| crystal | symmetry | case | functional | remark | result | observed |
|---|---|---|---|---|---|---|
| CaYIr2Al | C2 | - | MACE-MPA-0 (machine-learned potential) | - | volume 20 Å³ per atom | - |
| TiRhAs | F-43m | - | MACE-MPA-0 (machine-learned potential) | - | bulk modulus B0 152 GPa | - |
| ZnCa₃BaTe₅ | Cm | - | HSE06 | doubtful: it includes the strain energy of another functional's geometry | E_f -1.5 eV per atom | - |
| In₃AlS₂Se₄ | Cm | - | PET-MAD-S 1.6 (machine-learned potential) | without LO-TO splitting | highest optical phonon frequency at Γ 476 cm-1 | - |
| Al₃InP₂As₂ | Cmm2 | - | PET-OMAD-S (machine-learned potential) | - | volume 23 Å³ per atom | - |
| SnSrK₂Te₄ | I4̄2m | under uniaxial strain of +1.5% in the [100] direction | SevenNet-0+D3(BJ) (machine-learned potential) | - | volume 34 Å³ per atom | - |
| In₃Rh₂La₃ | P6̄2m | - | HSE12s | - | computed electronic band gap 0.0 eV | - |
| PdNiO₂ | I4₁22 | - | LDA | doubtful: it includes the strain energy of another functional's geometry | E_mix (ref. PdO and NiO, both P42/mmc) 23.35 meV per atom | - |
| Mo₇NbC₄ | P3m1 | - | HSE06 | - | E_f -0.2 eV per atom | - |
| TiZnO₃ | P1̄ | - | BEEF-vdW | - | E_f -2.4 eV per atom | TiZnO3 (R-3): formation enthalpy = -309.1 kcal/mol (298 K) |
| chalcopyrite GaCuS₂ | - | +1.5% (001) biaxial strain, out-of-plane dimension fixed | PET-MAD-S 1.6 (machine-learned potential) | without LO-TO splitting | highest optical phonon frequency at Γ 332 cm-1 | unstrained GaCuS2 (chalcopyrite, I-42d): highest zone-centre phonon = 372 cm⁻¹ (Raman spectroscopy) |
| YSbOS2 | P4/nmm | on the lattice of BiSbOS2 | HSE06+D3(BJ) | without LO-TO splitting | highest optical phonon frequency at Γ 552 cm-1 | - |
| BeHg2ZnTe4 | Pmm2 | - | GW (G0W0 from r²SCAN) | - | computed electronic band gap 1.3 eV | - |
| CuRu₃Ti₄ | Pmmm | - | PET-OMat-S (machine-learned potential) | - | bulk modulus B0 181 GPa | - |
| LuLiS₂ | I4₁/amd | - | r²SCAN | - | CBM effective mass 0.36 m_0 | - |
| Al₂In₃P₄Sb | R3m | cell parameters taken from In₃Al₂As₄Sb | HSE06 | - | computed electronic band gap 0.0 eV | - |